| Formula | Space group | System | Method | Remark | Result | lab value |
|---|---|---|---|---|---|---|
| Sc$_2$Ag$_2$Sn | P4/mbm | - | PBE | - | ρ 6.699 g/cm³; mean nearest-neighbor separation 2.846 Å; lattice constant a 7.632 Å; c-axis lattice parameter 3.612 Å; mean Ag-site bond distance (CN = 9) 2.900 Å | - |
| NiCl$_2$ | Fm$\bar{3}$m | at a pressure of 3 GPa | rev-vdW-DF2 | - | ρ 4.070 g/cm³; mean nearest-neighbor separation 2.580 Å; shortest interatomic distance involving Ni 2.580 Å | NiCl2 (R-3m) at ambient pressure: density 3.544 g/cm³ |
| YAlO$_3$ | R$\bar{3}$ | - | PBE | - | ρ 4.723 g/cm³; mean nearest-neighbor separation 1.983 Å; lattice constant a 5.249 Å; c-axis lattice parameter 14.49 Å; mean Y-site bond distance (CN = 6) 2.296 Å | YAlO3 (perovskite, Pnma): density 5.35 g/cm³ (from unit-cell volume) |
| Ca$_6$P$_3$Br$_2$Cl | P31m | - | r2SCAN | - | ρ 2.457 g/cm³; mean nearest-neighbor separation 2.834 Å; lattice constant a 7.431 Å; c-axis lattice parameter 7.472 Å; mean P-site bond distance (CN = 6) 2.853 Å | - |
| rock-salt InN | Fm-3m | +0.75% uniaxial strain along [001] | r2SCAN | - | ρ 8.419 g/cm³; mean nearest-neighbor separation 2.326 Å; d$_{min}$(N–first shell) 2.326 Å; distance from nitrogen to the furthest atom in its first coordination sphere 2.349 Å; mean ε$_{trans}$ -0.229 % | unstrained InN (wurtzite, P63mc): density 6.88 g/cm³ (300 K) |
| GeTiO4 | Cmmm | - | PBEsol | - | ρ 5.143 g/cm³; mean nearest-neighbor separation 1.912 Å; lattice constant a 6.404 Å; b 6.429 Å; c-axis lattice parameter 2.894 Å; mean Ge-site bond distance (CN = 6) 1.907 Å | - |
| YNi2B2Si | I4/mmm | - | PBEsol | - | ρ 5.617 g/cm³; mean nearest-neighbor separation 2.123 Å; lattice constant a 3.904 Å; c-axis lattice parameter 9.929 Å; mean Si-site bond distance (CN = 2) 1.981 Å | - |
| MnFePt$_3$Ni$_3$ | P4mm | - | PBEsol | - | ρ 14.26 g/cm³; mean nearest-neighbor separation 2.542 Å; lattice constant a 3.747 Å; c-axis lattice parameter 7.235 Å; mean Fe-site bond distance (CN = 12) 2.645 Å | - |
| ordered HgSe$_{0.5}$Te$_{0.5}$ | R3m | - | PBEsol | - | ρ 7.938 g/cm³; mean nearest-neighbor separation 2.700 Å; lattice constant a 4.480 Å; c-axis lattice parameter 21.94 Å; mean Hg-site bond distance (CN = 4) 2.745 Å | - |
| B2Al3As3Sb2 | R3m | - | PBEsol | - | ρ 4.489 g/cm³; mean nearest-neighbor separation 2.351 Å; lattice constant a 3.882 Å; c-axis lattice parameter 48.55 Å; mean B-site bond distance (CN = 4) 2.319 Å | - |
| Fe3Pd | P-6m2 | - | PBEsol | doubtful | ρ 9.656 g/cm³; mean nearest-neighbor separation 2.467 Å; lattice constant a 2.576 Å; c-axis lattice parameter 8.196 Å; mean Fe-site bond distance (CN = 12) 2.538 Å | - |
| RhO$_2$ | I4$_1$/amd | - | PBEsol | - | ρ 6.386 g/cm³; mean nearest-neighbor separation 1.961 Å; lattice constant a 3.843 Å; c-axis lattice parameter 9.500 Å; shortest interatomic distance involving Rh 1.961 Å | RhO2 (P42/mnm): density 7.2 g/cm³ |
| SnMo$_3$SeTe$_7$ | P3m1 | - | rev-vdW-DF2 | - | ρ 7.412 g/cm³; mean nearest-neighbor separation 2.808 Å; lattice constant a 3.522 Å; c-axis lattice parameter 28.75 Å; mean Sn-site bond distance (CN = 6) 3.144 Å | - |
| CrTi$_6$C$_4$Zr | P$\bar{6}$m2 | - | PBE | - | ρ 5.059 g/cm³; mean nearest-neighbor separation 2.244 Å; lattice constant a 3.061 Å; c-axis lattice parameter 19.35 Å; mean Zr-site bond distance (CN = 6) 3.061 Å | - |
| GeZrO4 | P-4m2 | - | PBEsol | - | ρ 6.015 g/cm³; mean nearest-neighbor separation 1.947 Å; lattice constant a 3.428 Å; c-axis lattice parameter 5.352 Å; mean Ge-site bond distance (CN = 4) 1.918 Å | - |
| cubic perovskite LaAlO$_3$ | - | ε_[110] = -3%, uniaxial | PBEsol | - | ρ 6.733 g/cm³; mean nearest-neighbor separation 2.015 Å; d$_{min}$(La–first shell) 2.587 Å; distance from lanthanum to the furthest atom in its first coordination sphere 2.677 Å; mean ε$_{trans}$ 0.695 % | unstrained LaAlO3 (rhombohedral perovskite, R-3c): density 6.51 g/cm³ |
| HfWO$_5$ | Amm2 | - | LDA | - | ρ 7.623 g/cm³; mean nearest-neighbor separation 1.900 Å; lattice constant a 3.822 Å; b 3.820 Å; c-axis lattice parameter 13.20 Å; mean Hf-site bond distance (CN = 5) 2.012 Å | - |
| Au$_8$S | Immm | initially of Imm2 symmetry | PBEsol | - | ρ 15.82 g/cm³; mean nearest-neighbor separation 2.510 Å; lattice constant a 5.799 Å; b 7.316 Å; c-axis lattice parameter 7.953 Å; shortest interatomic distance involving Au 2.352 Å | - |
| Ni$_3$ZnN | Pm$\bar{3}$m | - | PBE | - | ρ 7.953 g/cm³; mean nearest-neighbor separation 2.038 Å; lattice constant a 3.764 Å; mean N-site bond distance (CN = 6) 1.882 Å | a = 3.756 Å (cubic anti-perovskite) |
| TiMo | Cmmm | - | r2SCAN | - | ρ 7.530 g/cm³; mean nearest-neighbor separation 2.664 Å; lattice constant a 3.182 Å; b 4.664 Å; c-axis lattice parameter 4.274 Å; shortest interatomic distance involving Mo 2.664 Å | - |
| Pb$_2$TiO$_4$ | I4/mmm | - | LDA | - | ρ 9.271 g/cm³; mean nearest-neighbor separation 2.098 Å; lattice constant a 3.854 Å; c-axis lattice parameter 12.69 Å; mean Pb-site bond distance (CN = 9) 2.688 Å | - |
| ordered Mg$_{0.5}$Zn$_{0.5}$O | Cm | Cm ordering, 50% unlike pairs | PBEsol | - | ρ 4.261 g/cm³; mean nearest-neighbor separation 1.968 Å; lattice constant a 11.76 Å; b 3.270 Å; c-axis lattice parameter 7.621 Å; β angle of the conventional unit cell 103.8 deg | - |
| SrGa$_2$O$_4$ | Cc | - | PBEsol | - | ρ 4.819 g/cm³; mean nearest-neighbor separation 1.927 Å; lattice constant a 5.323 Å; b 8.904 Å; c-axis lattice parameter 8.467 Å; β angle of the conventional unit cell 91.36 deg | - |
| MnNi$_3$ | Pm$\bar{3}$m | - | LDA | - | ρ 9.293 g/cm³; mean nearest-neighbor separation 2.444 Å; lattice constant a 3.456 Å; mean Ni-site bond distance (CN = 12) 2.444 Å | a = 3.59 Å (295 K) |